Calculated properties

* cubic LiScAuAl (F-43m): PET-MAD-S 1.6 (machine-learned potential) (remark: without LO-TO splitting) top zone-centre optical mode 367 cm⁻¹
* monoclinic Cd2Hg3STe4 (Cm): r2SCAN meta-GGA (remark: without LO-TO splitting) top zone-centre optical mode 254 cm⁻¹
* L21 ScCu2Al: HSE06 hybrid DFT (remark: without LO-TO splitting) top zone-centre optical mode 281 cm⁻¹
* orthorhombic tantalum(V) oxide (Cmmm), at 3 GPa: DFT (PBEsol) (remark: without LO-TO splitting) top zone-centre optical mode 877 cm⁻¹
* tetragonal Al2SiS (I-42d), +1% uniaxial strain along [100]: r2SCAN meta-GGA (remark: without LO-TO splitting) top zone-centre optical mode 476 cm⁻¹
* rhombohedral FrKCl2 (R-3m): HSE06 hybrid DFT (remark: without LO-TO splitting) top zone-centre optical mode 140 cm⁻¹
* CuV2O6 (P-1): MACE-MPA-0 (machine-learned potential) (remark: without LO-TO splitting) top zone-centre optical mode 869 cm⁻¹
* monoclinic CsK2Rb2F5 (C2/m), -3% uniaxial strain along [001], other dimensions held: DFT (PBEsol) (remark: without LO-TO splitting) top zone-centre optical mode 249 cm⁻¹
* tetragonal germanium oxide (I41/amd): r2SCAN meta-GGA (remark: without LO-TO splitting) top zone-centre optical mode 832 cm⁻¹; vs lab value: GeO2 (rutile, P42/mnm): highest zone-centre phonon 870 cm⁻¹ (single crystal, nonpolarized backscattering Raman)
* orthorhombic Li2PbSSe2 (Cmc21): HSE06 hybrid DFT (remark: without LO-TO splitting) top zone-centre optical mode 337 cm⁻¹
* orthorhombic Ba2Bi3 (Immm), +2% biaxial strain in the (001) plane, other dimensions held: r2SCAN meta-GGA (remark: without LO-TO splitting) top zone-centre optical mode 97 cm⁻¹
* tetragonal potassium niobium oxide (P4mm), -3% uniaxial strain along [001]: optB88-vdW (remark: doubtful; without LO-TO splitting) top zone-centre optical mode 535 cm⁻¹; vs lab value: unstrained KNbO3 (orthorhombic perovskite, Amm2): highest zone-centre phonon 600 cm⁻¹ (ceramic, 300 K, Raman)
* rhombohedral Mg3Zr2 (R-3m): DFT (PBEsol) (remark: without LO-TO splitting) top zone-centre optical mode 247 cm⁻¹
* hexagonal Sc2PBi (P63/mmc), +1.5% biaxial strain in the (11-20) plane: HSE06 hybrid DFT (remark: without LO-TO splitting) top zone-centre optical mode 295 cm⁻¹
* cubic ZrPd3 (Pm-3m): PET-OMat-S (machine-learned potential) (remark: without LO-TO splitting) top zone-centre optical mode 191 cm⁻¹
* hexagonal Ti2Se (P63/mmc): HSE06 hybrid DFT (remark: without LO-TO splitting) top zone-centre optical mode 349 cm⁻¹
* orthorhombic NaScH4 (Cmcm): GAM (remark: without LO-TO splitting) top zone-centre optical mode 1406 cm⁻¹
* orthorhombic barium monoaluminate (Ama2), +1% biaxial strain in the (001) plane: DFT (PBEsol) (remark: without LO-TO splitting) top zone-centre optical mode 907 cm⁻¹
* monoclinic MoNbRuCu (P2/m): HSE06 hybrid DFT (remark: without LO-TO splitting) top zone-centre optical mode 252 cm⁻¹
* tetragonal Rb2NaAuO (P4/mmm): DFT (PBEsol) (remark: without LO-TO splitting) top zone-centre optical mode 414 cm⁻¹
* trigonal Cd2HgZnSe4 (P3m1): DFT (PBEsol) (remark: without LO-TO splitting) top zone-centre optical mode 218 cm⁻¹
* Ga2PSb (R3m): DFT (PBEsol) (remark: without LO-TO splitting) top zone-centre optical mode 342 cm⁻¹
* ZrPtNi4 (F-43m), at 2.5 GPa: HSE06 hybrid DFT (remark: without LO-TO splitting) top zone-centre optical mode 382 cm⁻¹
* rhombohedral Ga3Al2P2Bi3 (R3m): DFT (PBEsol) (remark: without LO-TO splitting) top zone-centre optical mode 398 cm⁻¹